DFT results

Crystal  Space group  Case  Functional  Result  measured
orthorhombic Ba2In2O5  -  ε_[010] = -1%, uniaxial  hybrid DFT (HSE06)  calculated E_g^dir 2.179 eV  Ba2In2O5 (Ima2): optical gap 2.94 eV (at an unstated temperature, by diffuse reflectance spectroscopy, on a polycrystal)
Zn4AlGaO7  P63/mmc  -  ωB97X  calculated E_g^dir 8.161 eV  -
orthorhombic perovskite YScO3  -  +1.5% [100] uniaxial strain, lateral dimensions fixed  DD-PBE0  calculated E_g^dir 6.559 eV; median photon energy hν for optical transitions 10.46 eV  -
La4PtO8  Cmmm  -  MS1  calculated E_g^dir 2.484 eV  -